Simulation summary

- beta-Si3N4 [P63/m], +0.75% biaxial strain in the (11-20) plane: GGA-PBEsol atomic volume 10.6 Å^3/atom; vs experimental value: unstrained Si3N4 (P63/m): volume = 10.40 Å³/atom (295 K, diffraction)
- KLaCrO4 [Cmmm], spins alternating (001) planes: GGA-PBE atomic volume 13.5 Å^3/atom
- TaMo3S5Se3 [Pm], -0.75% uniaxial strain along [001]: GFN1-xTB (tight binding) atomic volume 18.0 Å^3/atom
- HfO$_{4}$W [P2$_{1}$], +2.4% [100] uniaxial strain: PET-OMAD-S (machine-learned potential) atomic volume 10.8 Å^3/atom
- Re$_{3}$Si [Pm$\bar{3}$n]: r²SCAN atomic volume 14.2 Å^3/atom
- AlCuPtRu$_{2}$ [I4mm]: SevenNet-l3i5 (machine-learned potential) atomic volume 13.5 Å^3/atom
- Fe$_{6}$Sn$_{6}$Tm [P6/mmm]: GGA-PBE atomic volume 17.4 Å^3/atom
- HfN [P6$_{3}$/mmc]: LDA atomic volume 11.6 Å^3/atom; vs experimental value: HfN (Fm-3m): volume = 11.53 Å³/atom (diffraction)
- AgAlCuPt [Pmmm], under biaxial strain of +1% in the (001) plane: LDA atomic volume 14.0 Å^3/atom
- Al$_{4}$Sr [I4/mmm]: GGA-PBE atomic volume 22.4 Å^3/atom
- gamma-O$_{2}$Te, under biaxial strain of +1.5% in the (001) plane: MACE-MPA-0 (machine-learned potential) atomic volume 17.3 Å^3/atom; vs experimental value: unstrained O2Te (P212121): volume = 15.23 Å³/atom (diffraction)
- B$_{2}$P$_{3}$Sc [Cmcm]: LDA atomic volume 13.5 Å^3/atom
- BeHg$_{3}$S$_{7}$Zn$_{3}$ [R3m]: LDA atomic volume 20.4 Å^3/atom
- rutile-type F$_{2}$V, under biaxial strain of +1% in the (001) plane: GGA-PBE atomic volume 12.9 Å^3/atom; vs experimental value: unstrained F2V (P42/mnm): volume = 12.44 Å³/atom (diffraction)
- Cr3MnGaSn [P4mm]: GGA-PBEsol atomic volume 12.8 Å^3/atom
- MgGeV2O8 [Amm2]: GGA-PBE atomic volume 11.9 Å^3/atom